DFT results

Compound; Space group; System; Functional; Remark; Result; experimental value
VMn3O8; #47; +1.5% biaxial strain in the (010) plane; LDA; -; "density of states within about 0.4 eV of the Fermi level 0.353 states/eV per atom; spin polarisation near the Fermi level 8.85 %; largest spin moment on one atom 2.551 μB"; -
Au; Im-3m; -; PBE; -; "density of states within about 0.2 eV of the Fermi level 0.295 states/eV per atom; mean Fermi velocity 13.68 10⁵ m/s; elastic constant C11 131.6 GPa; elastic constant C12 141.2 GPa; elastic constant C44 55.93 GPa"; -
BN; P-6m2; +0.5% uniaxial strain along [11-20]; LDA; -; "energy relative to the unstrained cell 0.580 meV/atom; uniaxial stress, positive in tension 4.410 GPa"; -
FeCoB; #8; -; PBE; -; "density 7.844 g/cm³; mean distance to the nearest neighbour 2.113 Å; lattice constant a 7.151 Å; lattice constant b 4.202 Å; lattice constant c 7.078 Å; β of the conventional cell 90.11 °"; -
AsAl3N4; #215; -; PW91; -; density of states within about 0.2 eV of the Fermi level 0.232 states/eV per atom; -
Pb2YNbO6; #225; -; MACE-MPA-0 (machine-learned potential); without LO-TO splitting; highest zone-center phonon frequency 805 cm-1; -
CoPdNi; #156; -3% biaxial strain in the (11-20) plane; MACE-MPA-0 (machine-learned potential); -; volume 12.3 Å³/atom; -
RuTl3; P42/mnm; -; revPBE; -; calculated smallest direct gap 0.381 eV; -
Hf4Ta3; #44; -; AM05; -; density of states within about 0.2 eV of the Fermi level 1.283 states/eV per atom; -
InAl3P2As2; Pmm2; +3% biaxial strain in the (010) plane; PBEsol; -; "longest distance from Al to its first shell of neighbours 2.507 Å; strain normal to the (010) plane -1.753 %"; -
CoCu2Al; #160; -; PBE; -; net magnetic moment 0.28 μB/atom; -
L12 Pt3Sn; -; -; PBEsol; -; "density of states within about 0.2 eV of the Fermi level 0.295 states/eV per atom; mean Fermi velocity 3.117 10⁵ m/s"; -
ordered W0.25Mo0.75SSe; #6; +2% biaxial strain in the (001) plane, other dimensions held; GFN1-xTB (tight binding); doubtful: it relaxed to a cell whose proportions differ from the given one's by over 8%; calculated band gap 0.56 eV; -
VAlSe3; #155; -; LAK; doubtful: it includes the strain energy of another functional's geometry; formation energy -0.80 eV/atom; -
rhombohedral Al4C3; -; +3% uniaxial strain along [0001]; PBE+D3(BJ); -; calculated band gap 1.20 eV; unstrained Al4C3 (R-3m): band gap 2.3 eV (single crystal, optical absorption)
Ca3SnI8; P3m1; -; rev-vdW-DF2; -; calculated smallest direct gap 2.190 eV; -